Computed values

Calculations on Cu2CdSiSTeSe2 [Cm] with PBEsol yield an atomic volume of 22.3 A^3/atom. With PET-OMAD-S+D3(BJ) (machine-learned potential), we obtain for monoclinic Bi₃YS₄Se₂ [Pm] an atomic volume of 24.9 A^3/atom. With PET-OMAD-S (machine-learned potential), we obtain for TaNb2W2V [Cmmm] an atomic volume of 16.2 A^3/atom. Calculations on tetragonal LiAlSe₂ (lithium aluminum diselenide) [I4̄2d] with HSE06 yield an atomic volume of 23.2 A^3/atom. With PBEsol, we obtain for CaHe2SnF6 [Fm-3m] an atomic volume of 15.0 A^3/atom. With PBEsol, we obtain for tetragonal Mg-Au-Tl compound Mg₄AuTl [I422] an atomic volume of 22.0 A^3/atom. Calculations on rhombohedral GaIn₃PAs₃ [R3m] with LDA yield an atomic volume of 25.5 A^3/atom. With LDA, we obtain for tetragonal TiCoSi (titanium cobalt silicide) [P4/nmm] (at 5 GPa) an atomic volume of 12.3 A^3/atom. Calculations on NaInSTe [Cc] with PET-MAD-S 1.6+D3(BJ) (machine-learned potential) yield an atomic volume of 30.8 A^3/atom. Calculations on trigonal KLiBe₂Sb₂ (potassium lithium beryllium antimonide) [P3̄m1] with MS0 yield an atomic volume of 22.3 A^3/atom. Calculations on monoclinic Cd₂HgSSe₂ [Cm] with PBEsol yield an atomic volume of 27.2 A^3/atom. With HSE06, we obtain for Lu2AsBi [R-3m] (+1.2% biaxial strain in the (0001) plane) an atomic volume of 26.8 A^3/atom. With SCAN+rVV10, we obtain for rhombohedral SrBaSeTe [R3m] an atomic volume of 36.6 A^3/atom. With PBEsol, we obtain for orthorhombic AuYSSe [Cmm2] an atomic volume of 21.8 A^3/atom. With PBEsol, we obtain for hexagonal Ca-Pd compound Ca₅Pd [P6̄2m] an atomic volume of 31.8 A^3/atom. Calculations on orthorhombic AlGaPSb [Pmm2] with r2SCAN yield an atomic volume of 24.5 A^3/atom. With r2SCAN, we obtain for orthorhombic CsLiCu₂Br₄ (cesium lithium copper bromide) [I222] (+1% uniaxial strain along [100]) an atomic volume of 32.4 A^3/atom. With r2SCAN, we obtain for monoclinic Cs₂SiS₃ [C2/m] (-1.5% uniaxial strain along [010]) an atomic volume of 33.4 A^3/atom. With PET-MAD-S 1.6 (machine-learned potential), we obtain for monoclinic NbB₄ (niobium boride) [C2/m] an atomic volume of 9.0 A^3/atom. With SCAN+rVV10, we obtain for tetragonal ordered In₀.₅Al₀.₅Au [P4/mmm] an atomic volume of 17.8 A^3/atom. With TPSSh, we obtain for zinc-blende Si₀.₅Ge₀.₅ (+1.2% biaxial strain in the (110) plane) an atomic volume of 21.4 A^3/atom. With PBEsol, we obtain for orthorhombic Ag-In-Au compound AgInAu [Ima2] an atomic volume of 19.0 A^3/atom. Calculations on paramontroseite vanadium(IV) oxide with optPBE-vdW yield an atomic volume of 10.8 A^3/atom. Measurements on it find a volume of 11.21 Å³/atom (diffraction). Calculations on WGe2 [Fddd] with r2SCAN yield an atomic volume of 15.1 A^3/atom.